## Zr2Ti2NbN5 (Immm)
PET-OMAD-S (machine-learned potential) results
VRH shear modulus G: 133.8 GPa
modulus of elasticity (Hill average): 342.3 GPa
Hill-averaged Poisson ratio: 0.279
longitudinal wave velocity of the polycrystalline aggregate: 7.943 km s⁻¹
shear sound speed (polycrystalline): 4.398 km s⁻¹
Debye characteristic temperature from elastic data: 664.3 K

## ordered GaP0.5Sb0.5 (C2, no. 5)
DFT-PBE results
VRH shear modulus G: 35.74 GPa
modulus of elasticity (Hill average): 88.39 GPa
Hill-averaged Poisson ratio: 0.236
longitudinal wave velocity of the polycrystalline aggregate: 4.637 km s⁻¹
shear sound speed (polycrystalline): 2.724 km s⁻¹
Debye characteristic temperature from elastic data: 306.7 K

## Cd2TeSe (P-4m2)
DFT-PBEsol results
VRH shear modulus G: 14.70 GPa
modulus of elasticity (Hill average): 39.88 GPa
mixing energy relative to CdTe and CdSe in the F-43m structure: 13.55 meV atom⁻¹
Hill-averaged Poisson ratio: 0.356
longitudinal wave velocity of the polycrystalline aggregate: 3.388 km s⁻¹
shear sound speed (polycrystalline): 1.600 km s⁻¹

## ordered InAs0.25P0.75 (P-43m, no. 215)
DFT-PBEsol results
VRH shear modulus G: 30.75 GPa
modulus of elasticity (Hill average): 79.45 GPa
elastic stiffness constant C11: 90.27 GPa
elastic stiffness constant C12: 50.38 GPa
elastic stiffness constant C44: 41.10 GPa
Hill-averaged Poisson ratio: 0.292

## ScInAlGaO6 (R3, no. 146)
MACE-MPA-0 (machine-learned potential) results
VRH shear modulus G: 81.44 GPa
modulus of elasticity (Hill average): 210.1 GPa
elastic stiffness constant C11: 322.4 GPa
elastic stiffness constant C12: 150.1 GPa
elastic stiffness constant C13: 91.23 GPa
elastic stiffness constant C33: 231.5 GPa

## ordered Al0.5Ga0.5Sb0.25As0.75 (Cmm2, no. 35)
GFN1-xTB (tight binding) results
VRH shear modulus G: 22.65 GPa
modulus of elasticity (Hill average): 60.39 GPa
highest Γ-point phonon frequency of the simulation cell: 335.1 cm-1
mixing energy relative to Al4SbAs3 and Ga4SbAs3 in the P-43m structure: -29.71 meV atom⁻¹
Hill-averaged Poisson ratio: 0.333
Vickers hardness (empirical model): 3.420 GPa

## ordered Mg0.5Cd0.25Zn0.25O (Cm, no. 8)
MACE-MPA-0 (machine-learned potential) results
VRH shear modulus G: 32.84 GPa
modulus of elasticity (Hill average): 88.99 GPa
Hill-averaged Poisson ratio: 0.355
longitudinal wave velocity of the polycrystalline aggregate: 5.685 km s⁻¹
shear sound speed (polycrystalline): 2.695 km s⁻¹
Debye characteristic temperature from elastic data: 380.7 K

## In2Al3P2As3 (R3m)
PET-OMat-S (machine-learned potential) results
VRH shear modulus G: 34.53 GPa
modulus of elasticity (Hill average): 87.64 GPa
elastic stiffness constant C11: 114.3 GPa
elastic stiffness constant C12: 39.98 GPa
elastic stiffness constant C13: 33.41 GPa
elastic stiffness constant C33: 126.9 GPa

## Sb6SeTe8 (Cm, no. 8)
PBE+D3(BJ) results
VRH shear modulus G: 24.61 GPa
modulus of elasticity (Hill average): 61.10 GPa
Hill-averaged Poisson ratio: 0.241

## BiSi2TaO8 (I-4m2, no. 119)
MACE-MPA-0 (machine-learned potential) results
VRH shear modulus G: 68.18 GPa
modulus of elasticity (Hill average): 182.9 GPa
elastic stiffness constant C11: 315.6 GPa
elastic stiffness constant C12: 85.07 GPa
elastic stiffness constant C13: 136.4 GPa
elastic stiffness constant C33: 414.8 GPa

## Ga4Al2AsP5 (P1, no. 1)
GFN1-xTB (tight binding) results
VRH shear modulus G: 36.68 GPa
modulus of elasticity (Hill average): 92.84 GPa
highest Γ-point phonon frequency of the simulation cell: 386.8 cm-1
mixing energy relative to Ga2AlP3 and Ga2AlAs3 in the Cc structure: -13.10 meV atom⁻¹
Hill-averaged Poisson ratio: 0.266
Vickers hardness (empirical model): 5.539 GPa

## In4AsPSb2 (Pm)
DFT-PBE results
remark: doubtful
VRH shear modulus G: 22.97 GPa
modulus of elasticity (Hill average): 58.62 GPa
Hill-averaged Poisson ratio: 0.276
Vickers hardness (empirical model): 3.468 GPa
longitudinal wave velocity of the polycrystalline aggregate: 3.765 km s⁻¹
shear sound speed (polycrystalline): 2.094 km s⁻¹

## Y2CSe (R-3m, no. 166)
MACE-MPA-0 (machine-learned potential) results
VRH shear modulus G: 67.66 GPa
modulus of elasticity (Hill average): 165.8 GPa
elastic stiffness constant C11: 188.8 GPa
elastic stiffness constant C12: 56.32 GPa
elastic stiffness constant C13: 56.24 GPa
elastic stiffness constant C33: 189.5 GPa

## V12FeCoNi2 (Fm-3, no. 202)
PET-OMat-S (machine-learned potential) results
VRH shear modulus G: 90.30 GPa
modulus of elasticity (Hill average): 233.9 GPa
highest Γ-point phonon frequency of the simulation cell: 346.2 cm-1
mixing energy relative to V6CoNi and V6FeNi in the Pm-3 structure: -1.195 meV atom⁻¹
Hill-averaged Poisson ratio: 0.295
longitudinal wave velocity of the polycrystalline aggregate: 6.692 km s⁻¹

## ordered Mg0.6Zn0.4O (C2/m, no. 12)
DFT-PBEsol results
VRH shear modulus G: 97.96 GPa
modulus of elasticity (Hill average): 246.7 GPa
Hill-averaged Poisson ratio: 0.259
longitudinal wave velocity of the polycrystalline aggregate: 7.795 km s⁻¹
shear sound speed (polycrystalline): 4.443 km s⁻¹

## Cs2Pb2IBr5 (I4/mmm)
PET-OMAD-S+D3(BJ) (machine-learned potential) results
VRH shear modulus G: 8.77 GPa
modulus of elasticity (Hill average): 23.24 GPa
highest Γ-point phonon frequency of the simulation cell: 174.5 cm-1
Hill-averaged Poisson ratio: 0.325
longitudinal wave velocity of the polycrystalline aggregate: 2.602 km s⁻¹
shear sound speed (polycrystalline): 1.325 km s⁻¹

## Pb5S4Se (C2/m)
MACE-MPA-0 (machine-learned potential) results
VRH shear modulus G: 24.00 GPa
modulus of elasticity (Hill average): 61.78 GPa
Hill-averaged Poisson ratio: 0.287
longitudinal wave velocity of the polycrystalline aggregate: 3.293 km s⁻¹
shear sound speed (polycrystalline): 1.799 km s⁻¹
Debye characteristic temperature from elastic data: 197.1 K

## ScAlO3 (scandium aluminate) (R32, no. 155)
MACE-MPA-0 (machine-learned potential) results
VRH shear modulus G: 97.55 GPa
modulus of elasticity (Hill average): 249.9 GPa
elastic stiffness constant C11: 350.8 GPa
elastic stiffness constant C12: 144.8 GPa
elastic stiffness constant C13: 108.7 GPa
elastic stiffness constant C33: 297.8 GPa
observed: ScAlO3 (perovskite, Pnma): shear modulus = 140 GPa (isotropic aggregate)

## cubic STO
DFT-r2SCAN results
VRH shear modulus G: 122.3 GPa
modulus of elasticity (Hill average): 302.0 GPa
elastic stiffness constant C11: 352.8 GPa
elastic stiffness constant C12: 107.8 GPa
elastic stiffness constant C44: 122.2 GPa
Hill-averaged Poisson ratio: 0.234
observed: shear modulus = 116.8 GPa, Young's modulus = 285 GPa, C11 = 317.6 GPa (cubic perovskite, single crystal, 295 K), C12 = 102.5 GPa (cubic perovskite, single crystal, 295 K), C44 = 121.5 GPa (cubic, single crystal, 298 K, adiabatic), Poisson's ratio = 0.24

## WMoGeSi3 (Amm2)
PET-MAD-S 1.6 (machine-learned potential) results
VRH shear modulus G: 162.3 GPa
modulus of elasticity (Hill average): 379.6 GPa

## ordered KMgSb0.5As0.5 (Imma, no. 74)
SevenNet-l3i5 (machine-learned potential) results
VRH shear modulus G: 11.97 GPa
modulus of elasticity (Hill average): 30.62 GPa
highest Γ-point phonon frequency of the simulation cell: 230.3 cm-1
mixing energy relative to KMgAs and KMgSb in the P4/nmm structure: 10.18 meV atom⁻¹
Hill-averaged Poisson ratio: 0.279
longitudinal wave velocity of the polycrystalline aggregate: 3.643 km s⁻¹

## Hf3NiSi4 (Pm)
PET-OMat-S (machine-learned potential) results
VRH shear modulus G: 47.69 GPa
modulus of elasticity (Hill average): 125.6 GPa
highest Γ-point phonon frequency of the simulation cell: 419.4 cm-1
Hill-averaged Poisson ratio: 0.317
longitudinal wave velocity of the polycrystalline aggregate: 4.442 km s⁻¹
shear sound speed (polycrystalline): 2.300 km s⁻¹

## Fe2NiPt5 (I4/mmm, no. 139)
EAM (force field) results
VRH shear modulus G: 68.05 GPa
modulus of elasticity (Hill average): 186.6 GPa
highest Γ-point phonon frequency of the simulation cell: 220.7 cm-1
mixing energy relative to FeNi3 and FePt3 in the Pm-3m structure: -38.14 meV atom⁻¹
Hill-averaged Poisson ratio: 0.371
longitudinal wave velocity of the polycrystalline aggregate: 4.319 km s⁻¹

## ordered MgSn0.5Si0.5N2 (I-4, no. 82)
MACE-MPA-0 (machine-learned potential) results
VRH shear modulus G: 73.66 GPa
modulus of elasticity (Hill average): 188.0 GPa
elastic stiffness constant C11: 195.5 GPa
elastic stiffness constant C12: 101.8 GPa
elastic stiffness constant C13: 117.2 GPa
elastic stiffness constant C33: 196.1 GPa

## CsRb3Au7Sn2 (R3m, no. 160)
PET-OMat-S (machine-learned potential) results
VRH shear modulus G: 10.17 GPa
modulus of elasticity (Hill average): 27.69 GPa
highest Γ-point phonon frequency of the simulation cell: 171.3 cm-1
mixing energy relative to Cs4Au7Sn2 and Rb4Au7Sn2 in the R-3m structure: 1.116 meV atom⁻¹
Hill-averaged Poisson ratio: 0.361
longitudinal wave velocity of the polycrystalline aggregate: 2.425 km s⁻¹

## diamond cubic silicon
revPBE results
VRH shear modulus G: 62.48 GPa
modulus of elasticity (Hill average): 151.0 GPa
elastic stiffness constant C11: 150.9 GPa
elastic stiffness constant C12: 54.08 GPa
elastic stiffness constant C44: 74.10 GPa
Hill-averaged Poisson ratio: 0.209
observed: shear modulus = 66.5 GPa, Young's modulus = 179 GPa (diamond cubic, 298 K), C11 = 165.78 GPa (single crystal, 298 K), C12 = 63.9 GPa (cubic, single crystal, 298 K), C44 = 80 GPa (cubic, single crystal, 298 K, adiabatic), Poisson's ratio = 0.28 (diamond cubic, 300 K, (100) orientation)

## ordered Sc0.5In0.5N (C2/m, no. 12)
DFT-PBEsol results
VRH shear modulus G: 115.1 GPa
modulus of elasticity (Hill average): 288.4 GPa
Hill-averaged Poisson ratio: 0.253
longitudinal wave velocity of the polycrystalline aggregate: 7.282 km s⁻¹
shear sound speed (polycrystalline): 4.186 km s⁻¹

## Co3Cu (P-6m2, no. 187)
PET-OMat-S (machine-learned potential) results
VRH shear modulus G: 76.20 GPa
modulus of elasticity (Hill average): 199.2 GPa
elastic stiffness constant C11: 294.5 GPa
elastic stiffness constant C12: 138.8 GPa
elastic stiffness constant C13: 91.95 GPa
elastic stiffness constant C33: 313.1 GPa

## V6BiSb3 (R3m, no. 160)
PET-MAD-S 1.6 (machine-learned potential) results
VRH shear modulus G: 38.70 GPa
modulus of elasticity (Hill average): 104.0 GPa
highest Γ-point phonon frequency of the simulation cell: 270.9 cm-1
Hill-averaged Poisson ratio: 0.343
longitudinal wave velocity of the polycrystalline aggregate: 4.476 km s⁻¹
shear sound speed (polycrystalline): 2.186 km s⁻¹

## ordered K2NaAlAs1.5P0.5 (Cm, no. 8)
PET-OMat-S (machine-learned potential) results
VRH shear modulus G: 14.78 GPa
modulus of elasticity (Hill average): 36.13 GPa
highest Γ-point phonon frequency of the simulation cell: 352.8 cm-1
mixing energy relative to K2NaAlAs2 and K2NaAlP2 in the Ibam structure: 0.671 meV atom⁻¹
Hill-averaged Poisson ratio: 0.222
longitudinal wave velocity of the polycrystalline aggregate: 4.006 km s⁻¹

## Ga2AlN2P (Cm, no. 8)
DFT-PBE results
VRH shear modulus G: 72.76 GPa
modulus of elasticity (Hill average): 181.7 GPa
Hill-averaged Poisson ratio: 0.248
Vickers hardness (empirical model): 10.99 GPa

## Ti2PtNiSi2 (Pmn21)
PET-OMat-S (machine-learned potential) results
VRH shear modulus G: 88.60 GPa
modulus of elasticity (Hill average): 227.7 GPa
Hill-averaged Poisson ratio: 0.285
longitudinal wave velocity of the polycrystalline aggregate: 6.091 km s⁻¹
shear sound speed (polycrystalline): 3.340 km s⁻¹
Debye characteristic temperature from elastic data: 458.5 K